DFT results

Formula	Space group	Case	Functional	Remark	Result	experiment
Zr-Pd-Sn compound ZrPdSn	P6$_3$mc	-	r2SCAN+rVV10	-	atomic volume 20 Å3/atom	ZrPdSn (F-43m): volume = 21.05 Å³/atom (diffraction)
ZnO (zinc oxide)	P6$_3$/m	-	PBEsol	without LO-TO splitting	ω$_{max}$(Γ) 629 cm^-1	ZnO (P63mc): highest zone-centre phonon = 552 cm⁻¹ (the silent B1 mode, at 10 K, by inelastic neutron scattering, on a single crystal)
As$_4$Ga$_2$In$_3$P	Cm	-	MACE-MPA-0 (machine-learned potential)	-	bulk modulus B$_0$ 58 GPa	-
AsIn$_4$NP$_2$	R3m	-	r²SCAN	-	cell length a 4.053 Å; lattice parameter c 40.01 Å; crystal density 5.340 g cm⁻³; avg. NN distance r$_{NN}$ 2.425 Å; shortest In–neighbor distance in the first coordination shell 2.171 Å; maximum first-shell In–neighbour separation r$_{max}$ 2.639 Å	-
CN$_3$V$_2$W$_2$	Pmm2	-	PET-OMAD-S (machine-learned potential)	-	G$_H$ 188.7 GPa; modulus of elasticity (Hill average) 476.6 GPa; Poisson's ratio (Hill) 0.263; longitudinal wave velocity of the polycrystalline aggregate 7.109 km/s; v$_t$ (polycrystal) 4.034 km/s; Debye temperature from elastic constants 633.4 K	-
Ti-Cd-Cu compound Ti$_6$Cd$_2$Cu	Fmmm	-	r²SCAN	-	maximum first-shell Cu–neighbour separation r$_{max}$ 3.011 Å	-
PbGeO4	Pnc2	on the lattice of SnGeO4	r²SCAN	-	avg. NN distance r$_{NN}$ 1.851 Å; average Pb-site bond length (6 nearest neighbors) 2.101 Å	-
HgCN$_2$ (mercury(II) cyanamide)	R$\bar{3}$m	-	vdW-DF2	-	frequency of the lowest Γ-point optical mode (negative values denote imaginary frequencies) 127.1 cm^-1	-
Ag$_3$NbS$_2$SeTe	Cm	under biaxial strain of -2% in the (001) plane	PBEsol	without LO-TO splitting	ω$_{max}$(Γ) 386 cm^-1	-
Pt-Ag-Li-Au compound Pt$_4$Ag$_6$LiAu	I4/mmm	-	vdW-DF	doubtful	N(E) within ~0.4 eV of E$_F$ 0.440 states/eV per atom	-
O$_8$P$_2$SrTi	P$\bar{3}$	-	PBEsol	-	single-crystal elastic constant C13 38.80 GPa; single-crystal elastic constant C33 85.38 GPa; single-crystal elastic constant C44 36.09 GPa; Poisson's ratio (Hill) 0.209; longitudinal wave velocity of the polycrystalline aggregate 4.958 km/s; v$_t$ (polycrystal) 3.008 km/s	-
Na$_2$SrBiF (sodium strontium bismuth fluoride)	P4/mmm	-	PBEsol	-	G$_H$ 25.45 GPa; modulus of elasticity (Hill average) 61.11 GPa; single-crystal elastic constant C11 67.74 GPa; single-crystal elastic constant C12 19.89 GPa; single-crystal elastic constant C13 15.04 GPa	-